barium iron oxide (Ba2Fe2O5) (I4/mmm) was studied in r²SCAN+rVV10, where its max. atomic moment equals 3.49 μB, its saturation magnetisation μ_0M_s equals 0.00 T and its E(lowest non-FM order) − E(FM) equals -301 meV per magnetic atom. Experiment gives BaFeO2.5 (monoclinic vacancy-ordered perovskite, P21/c) an ordered moment of 3.8 μB (for Fe, 300 K, neutron powder diffraction). manganese zirconium nitride (MnZr2N3) (Immm) was studied in r²SCAN, where its max. atomic moment equals 2.07 μB, its saturation magnetisation μ_0M_s equals 0.00 T, its absolute value of the spin polarization at EF equals 0.0 % and its E(lowest non-FM order) − E(FM) equals -24 meV per magnetic atom. vacancy-ordered double perovskite Cs2WCl6 (Fm-3m) was studied in r²SCAN+U, where its max. atomic moment equals 1.27 μB, its saturation magnetisation μ_0M_s equals 0.00 T and its E(lowest non-FM order) − E(FM) equals -1 meV per magnetic atom. CsMnSb (P4/nmm) was studied in r²SCAN, where its max. atomic moment equals 4.31 μB, its saturation magnetisation μ_0M_s equals 0.00 T and its E(lowest non-FM order) − E(FM) equals -224 meV per magnetic atom. When CsMnSb (P4/nmm) is measured, the ordered moment is 4.31 μB (powder, for Mn, 10 K, neutron diffraction). the La-Co compound LaCo2 (P6/mmm) was studied in GGA-PBE, where its max. atomic moment equals 0.93 μB, its saturation magnetisation μ_0M_s equals 0.00 T, its absolute value of the spin polarization at EF equals 0.0 % and its E(lowest non-FM order) − E(FM) equals -3 meV per magnetic atom. lead bismuth iron sulfide (PbBiFeS4) (P-1) was studied in r²SCAN, where its max. atomic moment equals 3.34 μB, its saturation magnetisation μ_0M_s equals 0.00 T and its E(lowest non-FM order) − E(FM) equals -607 meV per magnetic atom. lithium chromium oxide (Li5Cr3O8) (F222) was studied in r²SCAN+U, where its max. atomic moment equals 2.11 μB, its saturation magnetisation μ_0M_s equals 0.61 T, its absolute value of the spin polarization at EF equals 100 % and its E(lowest non-FM order) − E(FM) equals 5 meV per magnetic atom. Within r²SCAN+U, FeTaV2O8 (P1) is found to have a max. atomic moment of 3.97 μB, a saturation magnetisation μ_0M_s of 0.00 T and an E(lowest non-FM order) − E(FM) of -39 meV per magnetic atom. infinite-layer EuNiO2 was studied in r²SCAN, where its max. atomic moment equals 6.38 μB, its saturation magnetisation μ_0M_s equals 1.38 T, its absolute value of the spin polarization at EF equals 84 % and its E(lowest non-FM order) − E(FM) equals -16 meV per magnetic atom. Within r²SCAN+U, MnP2O5F2 (C2) is found to have a max. atomic moment of 4.10 μB, a saturation magnetisation μ_0M_s of 0.00 T and an E(lowest non-FM order) − E(FM) of -2 meV per magnetic atom. iron scandium oxide (FeSc3O6) (Amm2) was studied in r²SCAN, where its max. atomic moment equals 3.60 μB, its saturation magnetisation μ_0M_s equals 0.00 T and its E(lowest non-FM order) − E(FM) equals -130.8 meV per magnetic atom. Ac2Ni2O5 (P4/mmm) was studied in r²SCAN+U, where its max. atomic moment equals 1.53 μB, its saturation magnetisation μ_0M_s equals 0.00 T and its E(lowest non-FM order) − E(FM) equals -131 meV per magnetic atom. niobium nickel telluride (NbNi8Te2) (P-3) was studied in r²SCAN+rVV10 (remark: the magnetic order is undecided), where its max. atomic moment equals 0.37 μB, its saturation magnetisation μ_0M_s equals 0.00 T, its absolute value of the spin polarization at EF equals 0.0 % and its E(lowest non-FM order) − E(FM) equals -2 meV per magnetic atom. rubidium chromium telluride (RbCrTe) (P4/nmm) was studied in r²SCAN+rVV10, where its max. atomic moment equals 4.04 μB, its saturation magnetisation μ_0M_s equals 0.00 T and its E(lowest non-FM order) − E(FM) equals -270 meV per magnetic atom. Within GGA-PBE, Np3Zr3Ru4Hg2 (P4/mmm) is found to have a max. atomic moment of 4.06 μB, a saturation magnetisation μ_0M_s of 0.15 T, an absolute value of the spin polarization at EF of 24 % and an E(lowest non-FM order) − E(FM) of -23 meV per magnetic atom. potassium molybdenum chloride (K2MoCl4) (P4/mmm) was studied in r²SCAN, where its max. atomic moment equals 0.75 μB, its saturation magnetisation μ_0M_s equals 0.00 T and its E(lowest non-FM order) − E(FM) equals -126 meV per magnetic atom. actinium copper iron oxide (Ac2CuFeO6) (R-3) was studied in r²SCAN, where its max. atomic moment equals 3.46 μB, its saturation magnetisation μ_0M_s equals 0.29 T, its absolute value of the spin polarization at EF equals 100 % and its E(lowest non-FM order) − E(FM) equals 119 meV per magnetic atom. LiCo3Ge2O8 (C2/c) was studied in r²SCAN+U, where its max. atomic moment equals 2.99 μB, its saturation magnetisation μ_0M_s equals 0.00 T and its E(lowest non-FM order) − E(FM) equals -1 meV per magnetic atom. Within r²SCAN, Cu3O4 (C2/m) (remark: the magnetic order is undecided) is found to have a max. atomic moment of 0.25 μB, a saturation magnetisation μ_0M_s of 0.16 T, an absolute value of the spin polarization at EF of 55 % and an E(lowest non-FM order) − E(FM) of 0.3 meV per magnetic atom. FeMoBr2Cl4 (C2/c) was studied in r²SCAN+U+rVV10, where its max. atomic moment equals 4.01 μB, its saturation magnetisation μ_0M_s equals 0.00 T and its E(lowest non-FM order) − E(FM) equals -41 meV per magnetic atom. Gd2Mg3Au5 (I4/m) was studied in GGA-PBE, where its max. atomic moment equals 6.96 μB, its saturation magnetisation μ_0M_s equals 0.80 T, its absolute value of the spin polarization at EF equals 0.0 % and its E(lowest non-FM order) − E(FM) equals 0.0 meV per magnetic atom. Within r²SCAN+U+rVV10, sodium iron chloride (NaFeCl4) (P212121) is found to have a max. atomic moment of 3.91 μB, a saturation magnetisation μ_0M_s of 0.00 T and an E(lowest non-FM order) − E(FM) of -4 meV per magnetic atom. lithium cobalt oxide (Li3Co2O5) (P-1) was studied in r²SCAN+U, where its max. atomic moment equals 0.83 μB, its saturation magnetisation μ_0M_s equals 0.00 T and its E(lowest non-FM order) − E(FM) equals -6 meV per magnetic atom. Within r²SCAN+U, V3O7 (Cc) is found to have a max. atomic moment of 0.66 μB, a saturation magnetisation μ_0M_s of 0.12 T and an E(lowest non-FM order) − E(FM) of 2.2 meV per magnetic atom. Within r²SCAN, Mn5Co8Ge3 (Pm-3m) is found to have a max. atomic moment of 3.25 μB, a saturation magnetisation μ_0M_s of 1.46 T, an absolute value of the spin polarization at EF of 99 % and an E(lowest non-FM order) − E(FM) of 41 meV per magnetic atom. manganese platinum gallium oxide (Mn5PtGa2O12) (Immm) was studied in r²SCAN (remark: the magnetic order is undecided), where its max. atomic moment equals 4.48 μB, its saturation magnetisation μ_0M_s equals 0.53 T, its absolute value of the spin polarization at EF equals 100 % and its E(lowest non-FM order) − E(FM) equals -2.3 meV per magnetic atom. potassium nickel manganese oxide (K6Ni5Mn6O23) (P1) was studied in r²SCAN+U (remark: the magnetic order is undecided), where its max. atomic moment equals 2.63 μB, its saturation magnetisation μ_0M_s equals 0.23 T and its E(lowest non-FM order) − E(FM) equals -19 meV per magnetic atom. Within r²SCAN, cesium manganese iron selenide (CsMnFeSe3) (C2221) is found to have a max. atomic moment of 3.81 μB, a saturation magnetisation μ_0M_s of 0.00 T and an E(lowest non-FM order) − E(FM) of -486 meV per magnetic atom. Within r²SCAN, LiOsO2F2 (P2/c) is found to have a max. atomic moment of 1.17 μB and a saturation magnetisation μ_0M_s of 0.00 T. Within r²SCAN+U, Ba2La2NiTe2O12 (R-3) is found to have a max. atomic moment of 1.71 μB, a saturation magnetisation μ_0M_s of 0.00 T and an E(lowest non-FM order) − E(FM) of -7 meV per magnetic atom. Within r²SCAN+U, barium chromium americium oxide (Ba2CrAmO6) (Fm-3m) is found to have a max. atomic moment of 3.85 μB, a saturation magnetisation μ_0M_s of 0.08 T and an E(lowest non-FM order) − E(FM) of -50 meV per magnetic atom. Within r²SCAN, gadolinium rhodium hydride (GdRh3H4) (Pm-3n) is found to have a max. atomic moment of 6.88 μB, a saturation magnetisation μ_0M_s of 1.06 T, an absolute value of the spin polarization at EF of 11 % and an E(lowest non-FM order) − E(FM) of 1 meV per magnetic atom.